Simulation summary

Mn₂CrS₃ (C2/m) / DFT (r2SCAN) / magnetic moment: 0.17 μB per atom
ordered ZrGe₀.₅Si₀.₅O₄ (I-4) / DFT-PBE / lattice constant a: 4.844 Å / lattice constant c: 10.66 Å / density: 5.459 g/cm³ / mean distance to the nearest neighbour: 1.801 Å / shortest distance from Si to its first shell of neighbours: 1.674 Å / longest distance from Si to its first shell of neighbours: 1.674 Å
Co₂Fe₂BC (Pm), [100] axis strained uniaxially by -3% / DFT-PBEsol / volume: 9.2 Å³ per atom
ordered Pb₂MgSe₂Te₀.₅S₀.₅ (Amm2) / DFT-PBEsol / electron effective mass: 0.17 electron masses
Cd4SSe3 (Cm), +2% uniaxial strain along [010] / DFT-PBEsol / lattice constant a: 15.60 Å / lattice constant b: 4.336 Å / lattice constant c: 7.287 Å / density: 5.472 g/cm³ / mean distance to the nearest neighbour: 2.580 Å / shortest distance from Cd to its first shell of neighbours: 2.536 Å
GdCrTeO6 (P-31c) / PBE+U / magnetic moment: 1.11 μB per atom
NaGa4 (I4/mmm), -2.4% biaxial strain in the (001) plane / DFT (LDA) / density of states within about 0.2 eV of the Fermi level: 0.201 states/eV per atom
zinc-blende gallium monophosphide / PBE+D3(BJ) / volume: 20.2 Å³ per atom; vs experiment: volume 20.24 Å³/atom (diffraction)
ordered Hf₀.₂₅Ti₀.₇₅Si₂ (C222), under biaxial strain of +1% in the (001) plane / DFT (LDA) / density of states within about 0.4 eV of the Fermi level: 0.349 states/eV per atom / energy relative to the unstrained cell: 3.017 meV/atom / mean in-plane stress, positive in tension: 3.685 GPa
ordered In₀.₅Ga₀.₂₅Al₀.₂₅N (P3m1), P3m1-type order, 20% pairs of dissimilar atoms / MACE-MPA-0+D3(BJ) (machine-learned potential) / volume: 13.3 Å³ per atom
MgGeO₂ (Amm2), P = 5 GPa / DFT-PBEsol / longest distance from Ge to its first shell of neighbours: 2.149 Å / change in volume: -5.163 %
TiSnSr₂O₆ (P4/mmm), relaxed from P4mm / DFT (r2SCAN) / formation energy: -2.98 eV per atom
germanium(II) telluride, sheet, -3% equibiaxial in-plane strain / DFT-PBEsol (remark: doubtful: the gap is so narrow that the bands may be crossed or inverted) / calculated smallest direct gap: 0.294 eV
wurtzite indium monoarsenide (P6₃mc) / DFT-PBEsol (remark: doubtful) / shear modulus (Hill average): 24.13 GPa / Young's modulus (Hill average): 63.25 GPa / elastic constant C11: 89.38 GPa / elastic constant C12: 45.06 GPa / elastic constant C13: 30.56 GPa / elastic constant C33: 109.3 GPa; vs experiment: InAs (F-43m): shear modulus 28 GPa, Young's modulus 74 GPa
NiTiSi₄ (Amm2) / DFT (LDA) / density of states within about 0.2 eV of the Fermi level: 0.541 states/eV per atom
Zn₃Cd₃MgSe₇ (R3m), under biaxial strain of +1.5% in the (0001) plane / DFT-PBEsol / hole mass (harmonic mean over directions): 0.241 m_e / energy relative to the unstrained cell: 3.010 meV/atom / mean in-plane stress, positive in tension: 1.377 GPa
CuMgCaO₃ (Imm2) / MACE-MPA-0 (machine-learned potential) / lowest optical phonon at the zone centre (negative if imaginary): -190.9 cm⁻¹
niobium(III) nitride (Fm-3m) / DFT-PBEsol (remark: doubtful) / density of states at the Fermi level: 0.476 states/eV per atom / mean Fermi velocity: 8.275 10⁵ m/s
MoTiS₃Se (P3m1) / DFT-PBE (remark: doubtful) / density of states within about 0.2 eV of the Fermi level: 0.243 states/eV per atom
Sn₃HfS₈, sheet / rSCAN / electron affinity: 5.85 eV
Ti₂LaKO₆ (Amm2) / HSEsol / calculated band gap: 3.51 eV
K2CaC2O6 (R-3m), -0.5% biaxial strain in the (0001) plane / PET-OMAD-S (machine-learned potential) / energy relative to the unstrained cell: 0.284 meV/atom / mean in-plane stress, positive in tension: -0.682 GPa
Ga₉ScLa₂ (P-3m1) / PET-OMAD-S (machine-learned potential) / lowest optical phonon at the zone centre (negative if imaginary): 56.16 cm⁻¹
Ga₃AsBi₂ (P3m1), cell parameters taken from Ga₃AsSb₂ / revPBE / density of states within about 0.2 eV of the Fermi level: 0.097 states/eV per atom
wolframite-type scandium orthotantalate / DFT-PBE (remark: doubtful) / electron effective mass: 1.66 electron masses
ScAlN2 (C2/m), -0.8% biaxial strain in the (010) plane / DFT-PBEsol / lowest optical phonon at the zone centre (negative if imaginary): 234.8 cm⁻¹ / mean electronic relative permittivity: 8.077
PbSiC₂ (P-4m2) / GW (G0W0 from LDA) / calculated band gap: 1.50 eV
SnTi₂Sr₃O₉ (P4/mmm), [100] axis strained uniaxially by +2.4% / DFT-PBE / lattice constant c: 11.91 Å / density: 5.301 g/cm³ / mean distance to the nearest neighbour: 2.140 Å / shortest distance from O to its first shell of neighbours: 1.931 Å / longest distance from O to its first shell of neighbours: 2.080 Å / mean transverse strain: -0.533 %
ScSrGeH (P-6m2) / DFT (r2SCAN) / bulk modulus: 54 GPa
gamma-Ge3N4 (Fd-3m), -1.5% biaxial strain in the (001) plane / PBE+D3(BJ) / energy relative to the unstrained cell: 5.943 meV/atom / mean in-plane stress, positive in tension: -6.238 GPa
AlInO₃ (Pm-3m), cell parameters taken from YAlO₃ / MS2 / calculated band gap: 0.00 eV
sodium hexachloroniobate(V), sheet, -3% equibiaxial in-plane strain / DFT-PBEsol / mean in-plane stress, positive in tension: -0.465 N/m